Calculated properties

AlB2-type magnesium diboride | r2SCAN | C13 39.06 GPa | C33 276.9 GPa | C44 75.38 GPa | Poisson's ratio (Voigt–Reuss–Hill average) 0.173 | isotropic aggregate V_P 11.06 km/s | shear sound speed (polycrystalline) 6.954 km/s; vs measured: Poisson's ratio 0.183 (ceramic, resonant ultrasound spectroscopy)
LaY₄N₅ (space group R3̄m, rhombohedral) | r2SCAN | C13 83.59 GPa | C33 324.3 GPa | C44 110.7 GPa
gamma-molybdenum monocarbide | PBE | C13 163.2 GPa | C33 849.6 GPa | C44 252.6 GPa | polarization-averaged intraband plasma energy 4.137 eV | ab-plane unscreened plasma frequency 4.308 eV | c-axis unscreened plasma energy 3.771 eV
NiAg₂In (space group P3m1, trigonal) | RPBE | C13 61.85 GPa | C33 135.4 GPa | C44 30.13 GPa | Poisson's ratio (Voigt–Reuss–Hill average) 0.367 | isotropic aggregate V_P 3.522 km/s | shear sound speed (polycrystalline) 1.612 km/s